Calculations on ordered Cd0.5Hg0.5S in P-4m2 (4 + 4 superlattice) with Stillinger-Weber (force field) yield a V/N of 25.0 Å³ per atom.

Calculations on NbO4Sc in F-43m with HSE06 hybrid DFT yield a V/N of 28.2 Å³ per atom.

With HSE06 hybrid DFT, we obtain for AlAuInSc in Pmmm a V/N of 19.1 Å³ per atom.

With SCAN, we obtain for AlBN2 in P-4m2 (at 4 GPa) a V/N of 7.9 Å³ per atom.

Calculations on AlAuZr in P6_3mc with HSEsol yield a V/N of 18.2 Å³ per atom.

With r2SCAN meta-GGA, we obtain for Ba2O6SnTa in P4/mmm (+1.5% uniaxial strain along [110]) a V/N of 14.6 Å³ per atom.

With r2SCAN meta-GGA, we obtain for Sc2GaP in Cmcm (+0.5% biaxial strain in the (001) plane) a V/N of 19.6 Å³ per atom.

Calculations on CdZnS2 in P3m1 (+1% biaxial strain in the (0001) plane) with r2SCAN meta-GGA yield a V/N of 22.7 Å³ per atom.

Calculations on CdAl4Sb4S in R3m with DFT (PBEsol) yield a V/N of 28.3 Å³ per atom.

With HSE06+D3(BJ), we obtain for CF5NS2 in P-1 (at 3 GPa) a V/N of 12.8 Å³ per atom. Experimentally, CF5NS2 (P-1) at ambient pressure has a volume of 15.72 Å³/atom (diffraction).

Calculations on AgBaLaS3 in Cmcm (-3% uniaxial strain along [001]) with r2SCAN meta-GGA yield a V/N of 26.0 Å³ per atom.

Calculations on Mg2CdZnTe4 in P-4m2 (at 3 GPa) with rMS-RPBEl yield a V/N of 31.3 Å³ per atom.